DFT results

r2SCAN meta-GGA gives ordered Zr0.5Ti0.5NiGe2 (P4mm, No. 99) (at 5 gigapascals) a V/N of 14.8 Å3/atom. r2SCAN meta-GGA gives NaGaSe2 (I4/mcm) a mean clamped-ion dielectric constant of 5.817, a direction-averaged n(0) of 2.412 and a birefringence (ne − no) of 0.346. MS2 gives the gallium niobium oxide GaNbO4 (I-4m2, No. 119) (remark: doubtful: it includes the strain energy of another functional's geometry) a formation energy of -2.31 eV per atom. HSE06 hybrid DFT gives intermetallic HfRuRhGa (F-43m, No. 216) ((001) biaxial strain, ε∥ = +4.5%, ε⊥ = 0) a theoretical energy band gap of 0.00 eV. HSEsol gives ordered Rb0.75K0.25H (Cmmm, No. 65) (remark: doubtful) a harmonic average of the effective mass of holes over crystal directions of 0.899 m_e. r2SCAN+rVV10 gives the tin bromide SnBr2 (C2/m, No. 12) (at 6 gigapascals) (remark: without LO-TO splitting) an ω_max(Γ) of 180 cm⁻¹. r2SCAN meta-GGA predicts that NiAs-type AlAs has an electronic density of states near the Fermi level (within about 0.2 eV) of 0.154 states/eV per atom, an avg. Fermi velocity vF of 7.164 10⁵ m/s and a total energy per atom referenced to the zinc-blende (B3) structure of 318.4 meV/atom. PET-OMat-S (machine-learned potential) gives SnPbGe2Si8 (P1, No. 1) a formation energy of 0.12 eV per atom. r2SCAN meta-GGA gives ordered Mg0.8Zn0.2O (I4/mmm, No. 139) (under biaxial strain of +2.4% in the (001) plane) a unit cell dimension a of 3.051 Å, a lattice parameter c of 20.72 Å, a mass per unit volume of 4.175 g/cm^3, a mean nearest-neighbour distance of 2.066 Å, a minimum distance from O to its nearest neighbors of 2.059 Å and a d_max from O to its first coordination shell of 2.158 Å. HSE06 hybrid DFT predicts that Na2CuAs (Cmcm) (-1% uniaxial strain along [001]) (remark: without LO-TO splitting) has an ω_max(Γ) of 289 cm⁻¹. r2SCAN meta-GGA predicts that As2CuO4 (P4/ncc) (remark: not the ground state; without LO-TO splitting) has an ω_max(Γ) of 710 cm⁻¹. Experiment gives As2CuO4 (tetragonal trippkeite (schafarzikite type), P42/mbc) a highest zone-centre phonon of 806.4 cm⁻¹ (295 K, Raman spectroscopy). DFT (PBEsol) gives intermetallic CePdBi (P63/mmc, No. 194) (at the lattice parameters of CePdSb) a magnetic moment of 0.33 μ_B/atom. r2SCAN meta-GGA gives the titanium gallium silicide Ti4Ga3Si5 (Cm, No. 8) a formation energy of -0.49 eV per atom. r2SCAN meta-GGA gives B2CO (I-42d) a unit cell dimension a of 3.707 Å, a lattice parameter c of 7.471 Å, a mass per unit volume of 3.211 g/cm^3, a mean nearest-neighbour distance of 1.588 Å, a minimum distance from O to its nearest neighbors of 1.656 Å and a d_max from O to its first coordination shell of 1.656 Å. rev-vdW-DF2 predicts that intermetallic Sc3PtNi2 (P4/mmm, No. 123) has an electronic density of states near the Fermi level (within about 0.2 eV) of 0.618 states/eV per atom. MACE-MPA-0 (machine-learned potential) predicts that intermetallic Hf2W3Mn (R-3m, No. 166) has a bulk modulus B0 of 232 GPa.